DFT results

Ruddlesden-Popper ZrSr2O4 by DFT (PBEsol) (remark: without LO-TO splitting) => highest zone-center phonon frequency 599 cm-1
Zn2SrGe2 (I4/mmm), external pressure of 0.5 GPa by DFT (PBEsol) => density of states within about 0.2 eV of the Fermi level 0.232 states/eV per atom
InLi3 (Fm-3m) by revPBE => bulk modulus 24 GPa
Hf2CN (P4/mmm), biaxial ε_∥ = -0.8%, (001) plane by PET-MAD-S 1.6 (machine-learned potential) => energy relative to the unstrained cell 2.831 meV/atom, mean in-plane stress, positive in tension -4.812 GPa
LiMgAs (F-43m), -0.75% uniaxial strain along [001] by HSE06@PBE => calculated smallest direct gap 2.352 eV
Zr2LaNaO6 (P4/mmm), external pressure of 6 GPa by HSE06@PBE => calculated band gap 5.06 eV
CuFeLi2O4 (I-4m2), -0.5% axial strain in the [001] direction by PET-OMat-S (machine-learned potential) => volume 8.9 Å³/atom
NbTaP2 (Imm2), 17% unlike-species pairs, Imm2 ordering by r2SCAN meta-GGA => volume 15.8 Å³/atom
Cd3Sn2MgO6 (P4mm), at 1.5 GPa by rVV10 => change in volume -4.972 %
MgSb2 (P21/m) by r2SCAN meta-GGA (remark: doubtful: it includes the strain energy of another functional's geometry) => formation energy -0.08 eV/atom
MgGeN2 (magnesium germanium nitride) (R3m), biaxial ε_∥ = -1.6%, (0001) plane by DFT (PBEsol) => lattice constant a 3.148 Å, lattice constant c 16.30 Å, density 4.448 g/cm³, mean distance to the nearest neighbour 1.864 Å, shortest distance from Mg to its first shell of neighbours 1.975 Å, longest distance from Mg to its first shell of neighbours 2.140 Å; vs lab value: unstrained MgGeN2 (Pna21): density = 4.41 g/cm³ (X-ray density, X-ray powder diffraction)
NiCo2RuSi8 (R3m), -2% axial strain in the [0001] direction by DFT (PBE) => volume 13.4 Å³/atom
Sn2GeSiO8 (Pm), biaxial ε_∥ = +0.5%, (001) plane by HSE06@PBE => calculated band gap 2.88 eV
OsSbS (P2_1/c), +3% axial strain in the [100] direction by HSE06@PBE => calculated band gap 1.75 eV; vs lab value: unstrained OsSbS (P21/c): band gap = 1.2 eV (powder, 300 K, handbook value)
HfMg4SiO8 (C2/m) by DFT (PBE) => lattice constant a 10.44 Å, lattice constant b 5.971 Å, lattice constant c 6.022 Å, density 4.675 g/cm³, mean distance to the nearest neighbour 1.913 Å, β of the conventional cell 125.2 °
AlGa2InO6 (R3), +3% axial strain in the [0001] direction by r2SCAN meta-GGA => mean electron effective mass 0.27 m_e